First-principles data

InGa3Al2Sb6 (space group P3m1), neutral missing Al atom (V_Al) (site 1 of 2), 36-atom simulation cell / PBEsol / average outward relaxation of the first-neighbor shell around the defect -0.342 Å / displacement d_max of the most displaced host atom 0.457 Å
wurtzite gallium monophosphide (space group P63mc) / revPBE+D3(BJ) / calculated band gap Eg 1.45 eV [measured: GaP (P63mc): band gap = 2.19 eV (nanostructure, film, 10 K, photoluminescence excitation)]
Ni3PdGeSi3 (space group Pm) / LDA (remark: doubtful: it includes the strain energy of another functional's geometry) / excess enthalpy over a mechanical mixture of Pm Ni4GeSi3 and Pm Pd4GeSi3 20.27 meV/atom
brizziite (sodium metaantimonate), (11-20)-oriented surface, 8.0 Å thick film / optB88-vdW (remark: doubtful: it includes the strain energy of another functional's geometry) / surface formation energy 1.16 J m-2
ordered ZnS0.25Se0.25Te0.5 (space group P-42m) / r²SCAN / calculated widest gap in the density of states around EF 1.452 eV / calculated electronic gap between occupied and empty levels 1.452 eV
ordered InTe0.5Se0.5 (space group Cm), 2D sheet, 2 monolayers / r²SCAN+rVV10 / E_vac − E_CBM 4.24 eV
copper (Cu), substitutional Au impurity (Au_Cu), 1 out of 27 / LDA (VWN) (remark: doubtful: the k-mesh, or the interpolation on it, may be too coarse) / near-Fermi-level density of states (DOS, window half-width ≈ 0.4 eV) 0.295 states/eV per atom
C15 ScAl2 (space group Fd-3m), Hf substituting for Sc, 1 in 8 / PBEsol / near-Fermi-level density of states (DOS, window half-width ≈ 0.4 eV) 0.509 states/eV per atom
Cd2SeTe (space group P3m1), Sb substituting for Te, 1 in 9 / LDA / ΔE_sub 1.44 eV
ordered TiSi0.5Ge0.5, (100) thin film, thickness: approx. 7 Å, indexing: ordered cell, substitution: Nb for outermost Ti / LDA / near-Fermi-level density of states (DOS, window half-width ≈ 0.2 eV) 0.737 states/eV per atom
CoNi2S4 (space group I41/amd), Bi substituting for Co, 1 in 4 / LAK (remark: doubtful: it includes the strain energy of another functional's geometry) / ΔE_sub -0.07 eV
4H-zinc monoselenide(10-10) slab (space group P63mc), 6.9 Å thick film / PBEsol / E_vac − E_CBM 4.06 eV [measured: ZnSe (cubic, F-43m): electron affinity = 4.09 eV]
GeBiSbSe4 (space group R3m), sheet, 1 layer / LDA / energy of cleavage 0.34 J m-2
HfSSe (space group P21/m) / HSE06@PBE / calculated widest gap in the density of states around EF 1.525 eV / calculated electronic gap between occupied and empty levels 1.525 eV
platinum ditelluride (PtTe2) (space group P-3m1), (11-20)-oriented surface, 4.1 Å thick film / LDA / work function Φ 4.43 eV [measured: PtTe2 (1T, P-3m1): work function = 4.65 eV (single crystal, (001) face, ultraviolet photoelectron spectroscopy)]
VWGe2Si2 (space group P4/mmm) / r²SCAN / cell parameter a 3.233 Å / c-axis length 7.959 Å / D_calc 8.709 g/cm³ / average distance from each atom to its closest neighbor 2.560 Å / shortest interatomic distance d_min 2.451 Å
MoSTe (space group R3m), sheet, 2 layers / PBE+D3(BJ) (remark: doubtful: so small a gap may close between the k-points) / calculated band gap Eg 0.07 eV
TiMo3CN3 (space group P3m1) / HSEsol / maximum spin magnetic moment on a single atom 0.418 Bohr magnetons
Pd4Se (space group P-421c), (001) surface, 5.6 Å film / r²SCAN / near-Fermi-level density of states (DOS, window half-width ≈ 0.2 eV) 0.803 states/eV per atom
WSiGe(010) slab (space group Cmmm), 8.0 Å thick film / r²SCAN (remark: doubtful: it includes the strain energy of another functional's geometry) / surface formation energy 1.85 J m-2
gallium monoarsenide (GaAs) (space group R-3m), (0001)-oriented surface, 13.3 Å thick film / r²SCAN / surface formation energy 1.32 J m-2 [measured: GaAs (F-43m): surface energy = 0.76 J/m² (single crystal, (110) face, double cantilever beam)]
AlN, neutral Al vacancy in a sheet, 32-atom cell / HSE03 / E_vac − E_CBM 4.28 eV
gallium monoselenide (GaSe), 2D sheet / TPSS / calculated band gap Eg 2.08 eV
VNiSi (space group F-43m), (110) surface, 3.8 Å film / PBE / work function Φ 4.41 eV
hexagonal WC (space group P-6m2), O substituting for C, under -1.5% of biaxial strain in the (0001) plane, 1 in 18 / PBEsol / cell parameter a 2.858 Å / c-axis length 2.848 Å / ⟨dNN⟩ (dopant site, 6-fold coordination) 2.206 Å / relative change in volume per atom 0.028 %
ordered Sr0.6Ca0.4O(010) slab (space group C2/m), 7.0 Å thick film / PBE (remark: doubtful: it includes the strain energy of another functional's geometry) / surface formation energy 1.34 J m-2
Hf2V2TiN5 (space group Immm) / PBEsol (remark: doubtful) / D_calc 9.588 g/cm³
Ga3AlN3P (space group P3m1) / r²SCAN / near-Fermi-level density of states (DOS, window half-width ≈ 0.4 eV) 0.051 states/eV per atom
ordered CdS0.5Se0.5(11-20) slab (space group P3m1), 6.4 Å thick film / HSE06@PBE / calculated lowest direct bandgap 2.650 eV
palladium monosilicide (PdSi) (space group P213), Ge atom occupying a Si lattice site (Ge_Si), 1 out of 16 / r²SCAN+rVV10 (remark: doubtful: it includes the strain energy of another functional's geometry) / ΔE_sub 0.03 eV
CuPt-ordered InAs0.5Sb0.5 / MACE-MPA-0 (machine-learned potential) / V/N 33.0 Å³ per atom
Si3C (space group P-4m2), P atom occupying a Si lattice site (P_Si) (next to 2 C), 1 out of 24 / PBE / cell parameter a 3.448 Å / c-axis length 4.988 Å / ⟨dNN⟩ (dopant site, 2-fold coordination) 1.953 Å / relative change in volume per atom -0.328 %